## Al1 Ce1 Ga3 Ni1 (Cmcm)
MS1 results
density of electronic states g(E) within roughly 0.4 eV on either side of the Fermi level: 1.210 states/eV per atom

## Ni2MnFe (P4/mmm)
HSE06 results
density of electronic states g(E) within roughly 0.4 eV on either side of the Fermi level: 0.467 states/eV per atom
DOS spin polarization near EF: -51.74 %
maximum spin magnetic moment on a single atom: 3.711 Bohr magnetons

## SnSi5C3Ge3 (P3m1)
rSCAN results
remark: doubtful
density of electronic states g(E) within roughly 0.4 eV on either side of the Fermi level: 0.217 states/eV per atom

## Ge5Si4C3 (Pm), +1.8% shear strain between [001] and [010]
MS2 results
density of electronic states g(E) within roughly 0.4 eV on either side of the Fermi level: 0.061 states/eV per atom

## Co1 Cr1 (Pm-3m)
LDA results
remark: doubtful
density of electronic states g(E) within roughly 0.4 eV on either side of the Fermi level: 1.150 states/eV per atom
DOS spin polarization near EF: 38.89 %
maximum spin magnetic moment on a single atom: 1.482 Bohr magnetons

## As1 Pd2 Te3 (P-3m1)
rVV10 results
density of electronic states g(E) within roughly 0.4 eV on either side of the Fermi level: 0.420 states/eV per atom

## ordered NbMo0.5W0.5S4 (Pmm2)
r2SCAN+D3(BJ) results
density of electronic states g(E) within roughly 0.4 eV on either side of the Fermi level: 0.461 states/eV per atom

## Ge11 Pb1 (C222)
GFN1-xTB (tight binding) results
density of electronic states g(E) within roughly 0.4 eV on either side of the Fermi level: 0.079 states/eV per atom
polycrystalline shear modulus in the Voigt-Reuss-Hill approximation: 29.40 GPa
aggregate Young's modulus Y (VRH): 76.75 GPa
VRH Poisson's ratio: 0.305
longitudinal wave speed cL in a polycrystal: 4.386 km/s
vt (polycrystal): 2.322 km/s

## Nb3 Pd4 Si4 (Immm), on the lattice of Zr3Pd4Si4
LDA results
density of electronic states g(E) within roughly 0.4 eV on either side of the Fermi level: 0.609 states/eV per atom

## Cu2 Ge1 Hg1 S4 (P1)
GGA-PBEsol results
density of electronic states g(E) within roughly 0.4 eV on either side of the Fermi level: 0.246 states/eV per atom
ΔE relative to the I-42m configuration: 79.41 meV/atom

## Ag2 F7 Zn2 (C2/m)
TM results
remark: doubtful: the average over energy may be far from the value at the Fermi level itself, and can even change the other way
density of electronic states g(E) within roughly 0.4 eV on either side of the Fermi level: 0.381 states/eV per atom

## C1 Si2 Sn9 (P3m1)
SCAN results
density of electronic states g(E) within roughly 0.4 eV on either side of the Fermi level: 0.203 states/eV per atom

## Pt7Ni4 (P-1)
OFR2 results
density of electronic states g(E) within roughly 0.4 eV on either side of the Fermi level: 1.349 states/eV per atom
DOS spin polarization near EF: -38.12 %
maximum spin magnetic moment on a single atom: 0.828 Bohr magnetons

## Sc2CrNi9 (P4/mmm)
PBEsol+SOC results
density of electronic states g(E) within roughly 0.4 eV on either side of the Fermi level: 0.859 states/eV per atom
maximum spin magnetic moment on a single atom: 1.154 Bohr magnetons
max. abs. orbital moment on a single atom: 0.012 Bohr magnetons

## Ag1 Pd15 Sn4 (P4/mmm)
GGA-PBEsol results
density of electronic states g(E) within roughly 0.4 eV on either side of the Fermi level: 0.640 states/eV per atom
polycrystalline shear modulus in the Voigt-Reuss-Hill approximation: 52.17 GPa
aggregate Young's modulus Y (VRH): 142.6 GPa
elastic tensor component C11: 217.1 GPa
elastic tensor component C12: 160.2 GPa
elastic tensor component C13: 157.1 GPa

## S8 V5 (C2/m), +1% biaxial strain in the (100) plane
GGA-PBEsol results
density of electronic states g(E) within roughly 0.4 eV on either side of the Fermi level: 0.697 states/eV per atom
DOS spin polarization near EF: 18.08 %
maximum spin magnetic moment on a single atom: 1.400 Bohr magnetons
E(ε) − E(0): 1.696 meV/atom
mean in-plane stress σ∥ (positive = tensile): 1.938 GPa
observed: unstrained S8 V5 (C2/m): ordered moment = 1.5 μB (for V, neutron diffraction)

## Ti5Co6Cu (Immm), +3% uniaxial strain along [001], other dimensions held
HSE06 results
density of electronic states g(E) within roughly 0.4 eV on either side of the Fermi level: 0.409 states/eV per atom
E(ε) − E(0): 10.58 meV/atom
uniaxial stress σ (positive in tension): 8.857 GPa

## Ag2 Cu2 Pd5 Sn3 (Imm2), +2.4% uniaxial strain along [001], other dimensions held
r²SCAN results
density of electronic states g(E) within roughly 0.4 eV on either side of the Fermi level: 0.358 states/eV per atom
E(ε) − E(0): 3.473 meV/atom
uniaxial stress σ (positive in tension): 2.756 GPa

## Co1 Fe4 Ni1 Pt6 (P4/mmm), at 6 GPa
r²SCAN results
density of electronic states g(E) within roughly 0.4 eV on either side of the Fermi level: 0.718 states/eV per atom
DOS spin polarization near EF: -57.06 %
maximum spin magnetic moment on a single atom: 3.242 Bohr magnetons

## Al12 Co1 Ni1 (P-1), -1.2% uniaxial strain along [001]
GAM results
density of electronic states g(E) within roughly 0.4 eV on either side of the Fermi level: 0.399 states/eV per atom
E(ε) − E(0): 1.004 meV/atom
uniaxial stress σ (positive in tension): -1.771 GPa

## ordered Mg4PdAg2Sn0.5Si0.5 (C2/m), at 3 GPa
GGA-PBEsol results
density of electronic states g(E) within roughly 0.4 eV on either side of the Fermi level: 0.283 states/eV per atom

## Cd1 Co6 Si3 Zn2 (Cmmm)
r²SCAN results
remark: doubtful: a missing or small moment may come from starting with too little spin, or none
density of electronic states g(E) within roughly 0.4 eV on either side of the Fermi level: 0.510 states/eV per atom

## Mg3WAu12 (P4/mmm), on the lattice of Mg3WPt12
GGA-PBEsol results
density of electronic states g(E) within roughly 0.4 eV on either side of the Fermi level: 0.576 states/eV per atom

## ordered Al0.5In0.5 (Pmmn)
r²SCAN results
remark: doubtful: the k-mesh, or the interpolation on it, may be too coarse
density of electronic states g(E) within roughly 0.4 eV on either side of the Fermi level: 0.414 states/eV per atom

## Ni1 Pt1 (R-3m), spins ferromagnetic
LDA (VWN) results
density of electronic states g(E) within roughly 0.4 eV on either side of the Fermi level: 1.494 states/eV per atom
DOS spin polarization near EF: -44.42 %
maximum spin magnetic moment on a single atom: 0.733 Bohr magnetons
observed: Ni0.5Pt0.5 (alloy, Fm-3m): ordered moment = 0.28 μB (for Ni, magnetic diffuse neutron scattering)

## CuNbMo14 (Cmmm), at 8 GPa
GGA-PBEsol results
density of electronic states g(E) within roughly 0.4 eV on either side of the Fermi level: 0.671 states/eV per atom

## Ba5 Ga5 Sn1 (P-6m2), +3.6% biaxial strain in the (0001) plane
rev-vdW-DF2 results
density of electronic states g(E) within roughly 0.4 eV on either side of the Fermi level: 0.424 states/eV per atom

## C5 Si4 Sn3 (P3m1), on the lattice of Ge3Si4C5
HSE06 results
density of electronic states g(E) within roughly 0.4 eV on either side of the Fermi level: 0.207 states/eV per atom

## Ir1 Pb1 (Cmcm)
GGA-PBEsol results
density of electronic states g(E) within roughly 0.4 eV on either side of the Fermi level: 0.621 states/eV per atom
polycrystalline shear modulus in the Voigt-Reuss-Hill approximation: 49.61 GPa
aggregate Young's modulus Y (VRH): 133.7 GPa
VRH Poisson's ratio: 0.348
longitudinal wave speed cL in a polycrystal: 3.643 km/s
vt (polycrystal): 1.760 km/s

## Cu7S5SeTe (R3m), at 12 GPa
MS-PBEl results
density of electronic states g(E) within roughly 0.4 eV on either side of the Fermi level: 0.613 states/eV per atom

## Sc6Ru4CuAu (I4/mmm)
r²SCAN results
density of electronic states g(E) within roughly 0.4 eV on either side of the Fermi level: 0.463 states/eV per atom

## Ni1 Pt3 Si8 (Pm-3m), +2.4% biaxial strain in the (110) plane, other dimensions held
GGA-PBEsol results
density of electronic states g(E) within roughly 0.4 eV on either side of the Fermi level: 0.359 states/eV per atom
mean in-plane stress σ∥ (positive = tensile): 7.279 GPa